Calculated properties

- Cs2PdBi2 (Cmcm): r2SCAN+rVV10 (remark: without LO-TO splitting) highest optical phonon frequency at Γ 194 cm⁻¹
- β-Li<sub>3</sub>PO<sub>4</sub>: DFT-r2SCAN (remark: without LO-TO splitting) highest optical phonon frequency at Γ 1054 cm⁻¹ [observed: highest zone-centre phonon = 1093 cm⁻¹ (powder, infrared absorption)]
- KGaSe<sub>2</sub> (I4/mcm): r2SCAN+rVV10 (remark: without LO-TO splitting) highest optical phonon frequency at Γ 279 cm⁻¹
- YAlSe3 (C2/m): DFT-r2SCAN (remark: without LO-TO splitting) highest optical phonon frequency at Γ 388 cm⁻¹
- α-LaB<sub>3</sub>O<sub>6</sub>: r2SCAN+rVV10 (remark: without LO-TO splitting) highest optical phonon frequency at Γ 1424 cm⁻¹
- SnBr2 (Pnma): r2SCAN+rVV10 (remark: without LO-TO splitting) highest optical phonon frequency at Γ 181 cm⁻¹
- NaCa<sub>2</sub>SiN<sub>3</sub> (C2/m): DFT-r2SCAN (remark: without LO-TO splitting) highest optical phonon frequency at Γ 829 cm⁻¹
- half-Heusler ScNiSb: DFT-r2SCAN (remark: without LO-TO splitting) highest optical phonon frequency at Γ 244 cm⁻¹
- hexagonal β-CuSCN: DFT-r2SCAN (remark: without LO-TO splitting) highest optical phonon frequency at Γ 2204 cm⁻¹ [observed: CuSCN (3-layer polytype, R3m): highest zone-centre phonon = 2173 cm⁻¹ (powder, Raman)]
- RbSrHfF<sub>7</sub> (Cmcm): DFT-r2SCAN (remark: without LO-TO splitting) highest optical phonon frequency at Γ 587 cm⁻¹
- Sn<sub>2</sub>GeBr<sub>6</sub> (C2/m): r2SCAN+rVV10 (remark: without LO-TO splitting) highest optical phonon frequency at Γ 168 cm⁻¹
- Sr2ScVO6 (C2/m): DFT-PBEsol (remark: without LO-TO splitting) highest optical phonon frequency at Γ 801 cm⁻¹
- LiCa<sub>2</sub>AuP<sub>2</sub> (Pnma): DFT-r2SCAN (remark: without LO-TO splitting) highest optical phonon frequency at Γ 499 cm⁻¹
- Cs2ZnGeCl6 (R3m): r2SCAN+rVV10 (remark: without LO-TO splitting) highest optical phonon frequency at Γ 362 cm⁻¹
- AlC2O3 (C2/m): r2SCAN+rVV10 (remark: without LO-TO splitting) highest optical phonon frequency at Γ 1833 cm⁻¹
- cubic spinel ZnIn<sub>2</sub>S<sub>4</sub>: r2SCAN+rVV10 (remark: without LO-TO splitting) highest optical phonon frequency at Γ 363 cm⁻¹
- Ra<sub>2</sub>SrI<sub>6</sub> (Immm): r2SCAN+rVV10 (remark: without LO-TO splitting) highest optical phonon frequency at Γ 95 cm⁻¹
- CsPt2Se3 (R-3m): r2SCAN+rVV10 (remark: without LO-TO splitting) highest optical phonon frequency at Γ 228 cm⁻¹
- GaMoO<sub>4</sub> (C2/m): r2SCAN+D4 (remark: without LO-TO splitting) highest optical phonon frequency at Γ 854 cm⁻¹
- AgScS<sub>2</sub> (P6<sub>3</sub>mc): r2SCAN+rVV10 (remark: without LO-TO splitting) highest optical phonon frequency at Γ 374 cm⁻¹
- CsLuSn<sub>2</sub>O<sub>6</sub> (P6<sub>3</sub>/mcm): DFT-r2SCAN (remark: without LO-TO splitting) highest optical phonon frequency at Γ 552 cm⁻¹
- Co<sub>3</sub>AlO<sub>6</sub> (C2/m): DFT-r2SCAN (remark: without LO-TO splitting) highest optical phonon frequency at Γ 653 cm⁻¹
- Na<sub>3</sub>AsS<sub>4</sub> (Cmc2<sub>1</sub>): DFT-r2SCAN (remark: without LO-TO splitting) highest optical phonon frequency at Γ 452 cm⁻¹
- CsCu<sub>2</sub>ICl<sub>2</sub> (P2<sub>1</sub>/m): r2SCAN+rVV10 (remark: without LO-TO splitting) highest optical phonon frequency at Γ 242 cm⁻¹